Computed values

YRu4As2P10 [P1] | DFT (r2SCAN) | computed band gap: 0.00 eV
H₂MgHgO₂F₂ [Pm, No. 6] | DFT (LDA) | computed band gap: 1.50 eV
Nb₅W [C2/m, No. 12] | hybrid DFT (HSE06) | computed band gap: 0.00 eV
Hf₃TiMn₃Ir [Pmmm, No. 47] | HISS | computed band gap: 0.00 eV
NbAsO5 [P4/n], (100) surface, 9.9 Å film | r2SCAN+D3(BJ)-ATM+SOC | computed band gap: 2.76 eV
(100) Bi₂Se₂Te surface [Immm, No. 71], 12.7 Å film | hybrid DFT (HSE06) | computed band gap: 1.42 eV; vs lab value: bulk Bi2Se2Te (alloy, R-3m): band gap = 0.25 eV (ARPES at 10-80 K)
Hf₅SSe₉ [Cm, No. 8] | r2SCAN+D3(BJ) | computed band gap: 0.82 eV
Au₂CuSn₃ [Cmcm, No. 63] | SG4 | computed band gap: 0.00 eV